{"formula": "VSnSe₄", "sg": "P3̄m1", "xc": "PBE", "magnetic moment [μB/atom]": 0.19}
{"formula": "Fe4Co2AgAu", "sg": "Pmmm", "case": "1 + 1 superlattice", "xc": "r2SCAN", "magnetic moment [μB/atom]": 1.92}
{"formula": "MnFeCoNi₂", "sg": "Pm", "case": "1 + 1 superlattice", "xc": "PBE", "magnetic moment [μB/atom]": 1.73}
{"formula": "cobalt dioxide (CoO₂)", "case": "two-dimensional crystal, two layers, parallel, O over a deeper O", "xc": "rev-vdW-DF2", "magnetic moment [μB/atom]": 0.28}
{"formula": "Fe₂Co₄MnNi", "sg": "P4/mmm", "case": "1 + 1 superlattice", "xc": "r2SCAN", "magnetic moment [μB/atom]": 2.11}
{"formula": "L10 NiFe", "sg": "P4/mmm", "measured": "Fe0.5Ni0.5 (alloy, Fm-3m): saturation moment per atom 1.65 μB (magnetisation)", "xc": "RPBE", "magnetic moment [μB/atom]": 1.64}
{"formula": "VGeSe₄", "sg": "P3̄m1", "case": "1 + 1 superlattice", "xc": "PBE+D3(BJ)", "magnetic moment [μB/atom]": 0.16}
{"formula": "CrNF", "sg": "Cmmm", "xc": "PBEsol+U", "magnetic moment [μB/atom]": 0.67}